Simulation summary

r2SCAN meta-GGA gives YInGa2N4 (I-4) (biaxial ε_∥ = -1.2%, (001) plane) (remark: without LO-TO splitting) a top zone-centre optical mode of 642 cm-1.

DFT (PBEsol) gives Na3HF2 (Immm) (-1.6% uniaxial strain along [001]) (remark: without LO-TO splitting) a top zone-centre optical mode of 798 cm-1.

r2SCAN meta-GGA predicts that orthorhombic copper germanium selenide (Imm2) (biaxial ε_∥ = -0.5%, (001) plane) (remark: without LO-TO splitting) has a top zone-centre optical mode of 272 cm-1.

DFT (PBEsol) predicts that ordered GeS0.5Se0.25Te0.25 (Cm) (P = 1.5 GPa) (remark: without LO-TO splitting) has a top zone-centre optical mode of 259 cm-1.

HSE06 hybrid DFT gives Zn5Cu4 (I4/mmm) (remark: without LO-TO splitting) a top zone-centre optical mode of 190 cm-1.

DFT (PBEsol) predicts that Ti4ZnInN2 (P-6m2) (remark: without LO-TO splitting) has a top zone-centre optical mode of 614 cm-1.

BEEF-vdW gives Zr3GeO8 (Pmmm) (remark: without LO-TO splitting) a top zone-centre optical mode of 797 cm-1.

MACE-MPA-0 (machine-learned potential) predicts that FePt2Ni (P4/mmm) (uniaxially strained by -2.25% along [001]) (remark: without LO-TO splitting) has a top zone-centre optical mode of 216 cm-1.

DFT (PBEsol) predicts that CaC2-type barium peroxide ([001], [110] shear strain component = +2.4%) (remark: without LO-TO splitting) has a top zone-centre optical mode of 917 cm-1. As measured, unstrained BaO2 (I4/mmm) has a highest zone-centre phonon of 843 cm⁻¹ (powder, Raman).

r2SCAN meta-GGA predicts that bismuth oxide (R-3c) (remark: without LO-TO splitting) has a top zone-centre optical mode of 534 cm-1.

DFT (PBEsol) gives CoAg5 (Cmmm) (on the lattice of PtAg5) (remark: without LO-TO splitting) a top zone-centre optical mode of 176 cm-1.

r2SCAN meta-GGA gives NaAgLiSb (P63mc) (biaxial ε_∥ = +0.5%, (0001) plane) (remark: without LO-TO splitting) a top zone-centre optical mode of 321 cm-1.